{"formula": "Y2Os3Ir", "sg": "P6_3/mmc, hexagonal", "xc": "GGA-PBE", "shear modulus [GPa]": 68, "Young modulus [GPa]": 184}
{"formula": "Ba3Si2B6O16", "sg": "P-1, triclinic", "xc": "r²SCAN", "volume [Å3/atom]": 11.5, "measured": "volume = 11.49 Å³/atom (298 K, diffraction)"}
{"formula": "KCdAs", "sg": "P6_3/mmc, hexagonal", "xc": "r2SCAN+rVV10", "ρ_calc [g/cc]": 4.33, "decomposition energy (negative if stable) [meV atom⁻¹]": 33, "atomisation energy per atom [eV/atom]": 2.29}
{"formula": "RbAgNi2F6", "sg": "P4/mmm", "xc": "r2SCAN+U", "magnetic moment [Bohr magnetons per atom]": 0.00}
{"formula": "GdCoIr2B2", "sg": "P6/mmm, hexagonal", "xc": "r²SCAN", "volume [Å3/atom]": 12.5}
{"formula": "LaOBr", "sg": "P4/nmm, tetragonal", "xc": "r²SCAN", "ρ_calc [g/cc]": 5.96, "decomposition energy (negative if stable) [meV atom⁻¹]": -161, "measured": "density = 6.11 g/cm³ (PbFCl type, X-ray density from lattice constants, X-ray diffraction)"}
{"formula": "Co2Ni6Al5Si3", "sg": "R3, rhombohedral", "xc": "GGA-PBE", "magnetic moment [Bohr magnetons per atom]": 0.00}
{"formula": "Mg2Fe3CrO8", "sg": "R-3m", "xc": "r2SCAN+U", "ρ_calc [g/cc]": 4.38, "decomposition energy (negative if stable) [meV atom⁻¹]": 28}
{"formula": "BaMnNiAs2", "sg": "P4/nmm, tetragonal", "xc": "GGA-PBE", "ρ_calc [g/cc]": 6.22, "decomposition energy (negative if stable) [meV atom⁻¹]": 5, "atomisation energy per atom [eV/atom]": 3.96, "electronic DOS g(EF) [per eV per atom]": 0.47}
{"formula": "KInP", "sg": "C2/m, monoclinic", "xc": "r2SCAN+rVV10", "volume [Å3/atom]": 26.6}
{"formula": "Tl2HfSnSe4", "sg": "C2/c, monoclinic", "xc": "r2SCAN+rVV10", "enthalpy of formation [eV/atom]": -0.89}
{"formula": "GeH3Cl", "sg": "Cmc2_1, orthorhombic", "xc": "rev-vdW-DF2", "volume [Å3/atom]": 16.2}